DFT-r2SCAN gives ZrSi2 (021) in Cmcm a r²SCAN adsorption energy of H of -0.63 eV.
DFT-r2SCAN predicts that a neutral missing N atom (v_N) in BaTiN2 in P4/nmm (N-rich) has an E_f of 2.99 eV.
RPBE gives the (011) surface of MnP-type IrSi in Pnma a hydrogen adsorption energy calculated with the RPBE functional of -0.29 eV, a ΔE_CO* (RPBE) of -1.083 eV and an E_ads(H) − E_ads(CO) (RPBE) of 0.80 eV.
r²SCAN+rVV10 predicts that HgC3NH10I3 in P2_1/c has a bulk modulus B0 of 9 GPa.
As measured, FePt (P4/mmm) has a volume of 13.80 Å³/atom (diffraction). DFT-r2SCAN predicts that FePt in R-3m has a volume per atom of 14.0 A^3/atom.
DFT-r2SCAN gives Heusler ScPt2In (111) a work function φ of 4.52 eV.
DFT-r2SCAN gives V3PdCu in P4/nmm a largest atomic magnetic moment of 1.29 μ_B, a magnetization of 0.00 T, a magnitude of the spin polarisation P at the Fermi energy of 0.00 % and a FM stabilisation energy against the most favourable competing order of -23 meV per magnetic atom.
DFT-r2SCAN gives La8Ga2Ti2O19 in Pm a theoretical energy band gap of 3.05 eV.
r²SCAN+rVV10 gives the (110) surface of SeF4 in P212121 (remark: perhaps lowered by a distortion) an E_surf of 0.42 J/m².
DFT-r2SCAN predicts that Cd8Zn3RuTe12 in P1 has a volume per atom of 32.7 A^3/atom.
r²SCAN+rVV10 gives YGeTe3 in C2/m a bulk modulus B0 of 30 GPa.
DFT-r2SCAN gives Cu3TiSe4 in P-43m a net magnetization of 0.00 Bohr magnetons per atom.
a hydrogen-like model (on r²SCAN's band mass) gives Se on P's site in BeZnSi2P4 in I-4 (remark: a hydrogen-like estimate) a HSE06 donor ionization energy of 0.05 eV and a deepest defect level from the nearest band edge (HSE06) of 0.05 eV.
DFT-r2SCAN gives Sc2MgO in R-3m a shear elastic modulus of 42 GPa and a tensile modulus of 107 GPa.
DFT-r2SCAN gives ErNiGe in Pnma a shear elastic modulus of 66 GPa and a tensile modulus of 168 GPa.
DFT-r2SCAN gives CuSiO3 in Pmma a bulk modulus B0 of 46 GPa.
r²SCAN+rVV10 predicts that Bi2AsSe in R-3m has an enthalpy of formation of -0.11 eV atom⁻¹.
DFT-PBEsol predicts that Ti2GeSi in P2_1/m has a net magnetization of 0.00 Bohr magnetons per atom.
DFT-r2SCAN gives Cu5Sn2Te7 (20-1) in C2 a work function φ of 4.93 eV.
a learned potential, on slabs that it relaxed and DFT didn't gives FeNi15Sb4 in P2_1/m an average surface energy of the equilibrium crystal shape from slabs relaxed with a machine-learned potential rather than DFT of 1.78 J/m², a percentage area of the dominant form in the equilibrium habit, from slabs optimised with a machine-learned interatomic potential and not DFT of 24 %, a flatness of the Wulff construction from slabs optimized with a machine-learned interatomic potential and not with DFT of 1.02, an elongation of the Wulff polyhedron based on surface slabs relaxed by a machine-learned force field instead of DFT of 1.06 and an ECS sphericity from MLFF-relaxed slabs without DFT relaxation of 0.93.
r²SCAN+U predicts that BiNi2BP2O10 in P2_1/m has an enthalpy of formation of -2.13 eV atom⁻¹.
DFT-r2SCAN gives Sc2CH2 in P-3m1 a D_calc of 3.20 g/cm³, a signed distance to the hull of all other phases (positive above) of -36 meV/atom, a cohesive energy (E_coh) of 4.81 eV atom⁻¹ and a D(EF) of 0.10 per eV per atom.
DFT-HSE06 predicts that Tl3YS3 in P2_1/m has a net magnetization of 0.00 Bohr magnetons per atom.
DFT-r2SCAN gives BaRe2O8 in P-3m1 (remark: with most of the surface rearranged) an elongation of the equilibrium crystal habit of 1, a Wulff shape flatness of 2.01, a Wulff area fraction of the main facet family of 56 %, a ⟨γ⟩_Wulff of 0.16 J/m², an energy of formation for a particle 5 nanometres in size of -2.140 eV atom⁻¹ and an A({0001})/A_total from the Wulff construction of 43.8 %.